We ran PBE on Al2InO6Sc [P2_1/c, no. 14] and found that its mass density is 4.569 g/cm³, its average distance from each atom to its closest neighbor is 1.851 Å, its a is 8.511 Å, its b lattice parameter is 5.137 Å, its lattice parameter c is 5.158 Å and its angle β between the conventional lattice vectors a and c is 93.28 deg.
When B2Mg3S6 [Pnnm, no. 58] is calculated with PBE, the effective mass of electrons is 0.71 m_0.
When rhombohedral FeF3 [R-3c] is calculated with revPBE (remark: not the ground state; doubtful), the directional harmonic mean hole mass ⟨1/mh*⟩⁻¹ is 1.330 m_0.
We ran PBE+D3(BJ) on MoS4Ta [Cm, no. 8] ((100) biaxial strain, ε = -0.75%) and found that its calculated band gap Eg is 0.0 eV.
We ran PBEsol on Cu2Nb [P6_422, no. 181] (under 3 GPa) and found that its N(E) within ~0.2 eV of EF is 0.663 states/eV per atom.
We ran r2SCAN+D4 on B7GaN8 [Imm2, no. 44] and found that its cell volume per atom is 10 Å^3/atom.
We ran SevenNet-l3i5 (machine-learned potential) on PX-phase O3PbTi and found that its formation energy from the elements is -2.3 eV atom⁻¹. Experiment gives O3PbTi (macedonite, P4mm) a formation enthalpy of -1198.7 kJ/mol (298.15 K).
We ran PBE on Ag2AsKO4 [I-42m, no. 121] (under uniaxial strain of -1.5% in the [110] direction) and found that its energy difference ΔE with respect to the unstrained lattice is 0.465 meV/atom and its σ (uniaxial, tension positive) is -0.610 GPa.
We ran LDA+U on Cu7InO4 [C2/m, no. 12] ((001) biaxial strain, ε = -1%) and found that its calculated band gap Eg is 0.6 eV.
We ran AM05 on AsBeNa [P6_3/mmc, no. 194] (initial structure: P63/mmc) and found that its cell volume per atom is 18 Å^3/atom. Experimentally, it has a volume of 18.85 Å³/atom (diffraction).
When CHf3O8 [R3m] is calculated with MACE-MPA-0 (machine-learned potential), the formation energy from the elements is -2.7 eV atom⁻¹.
We ran PBE0 on GeO6Si2 [C222, no. 21] (under uniaxial strain of +0.5% in the [001] direction) and found that its calculated minimum direct energy gap is 7.444 eV.
We ran PET-OMat-S (machine-learned potential) on LaMnZn2 [P4/mmm, no. 123] and found that its softest optical mode frequency at q = 0 (negative if unstable) is 87.62 cm-1.
We ran PET-OMat-S (machine-learned potential) on InO4ScZn [R3m, no. 160] ((0001) biaxial strain, ε = +1.5%) and found that its energy difference ΔE with respect to the unstrained lattice is 5.340 meV/atom and its direction-averaged in-plane stress σip (positive for tension) is 4.193 GPa.
When HfO6Si2 [C222, no. 21] is calculated with WC, the calculated minimum direct energy gap is 5.252 eV.
We ran PBEsol on HfNb2Si6 [C222, no. 21] (at the lattice parameters of Nb2VSi6) and found that its average distance from each atom to its closest neighbor is 2.531 Å and its mean bond length between the Hf site and its 10 nearest neighbours is 2.663 Å.